Simulation summary

* monoclinic Cs5 Gd1 O4 (P2_1/m, monoclinic): r²SCAN volume 27.3 Å³ per atom
* 3R-TaS2: rev-vdW-DF2 volume 19.3 Å³ per atom [experiment: TaS2 (Fmm2): volume = 35.06 Å³/atom (diffraction)]
* trigonal Cs3 Na1 O8 W2 (P-3m1, trigonal): r²SCAN volume 20.7 Å³ per atom
* tetragonal Cs1 Cu1 F6 Sn1 (I-4m2, tetragonal): r²SCAN volume 19.3 Å³ per atom
* trigonal Ba1 N3 Th2 (P-3m1, trigonal): GGA-PBE volume 19.2 Å³ per atom
* monoclinic In2 Lu5 Te8 (P2/m, monoclinic): r2SCAN+rVV10 volume 31.3 Å³ per atom
* AgMgVO4 (Pnma): r2SCANh volume 11.9 Å³ per atom
* ilmenite-type MgSnO3 (R-3, rhombohedral): r²SCAN volume 11.3 Å³ per atom
* K4MgCl6 (R-3c): r2SCAN+rVV10 volume 27.1 Å³ per atom
* tetragonal Ba1 N1 O2 Ta1 (P4/mmm, tetragonal): r2SCAN+rVV10 volume 13.7 Å³ per atom
* rhombohedral Cs2 Hg5 Pd3 (R-3m, rhombohedral): r²SCAN volume 29.2 Å³ per atom
* tetragonal Ge2 Rh2 Sm1 (I4/mmm, tetragonal): r²SCAN volume 17.8 Å³ per atom
* monoclinic Co3 Y1 (C2/m, monoclinic): r²SCAN volume 14.7 Å³ per atom [experiment: Co3 Y1 (R-3m): volume = 14.77 Å³/atom (diffraction)]
* L21 Fe2VSi: r²SCAN volume 11.2 Å³ per atom [experiment: volume = 11.15 Å³/atom (diffraction)]
* tetragonal La1 Pt2 Si2 (P4/nmm, tetragonal): r²SCAN volume 18.3 Å³ per atom
* tetragonal La2 Ni1 Sb4 (P-4m2, tetragonal): r²SCAN volume 27.7 Å³ per atom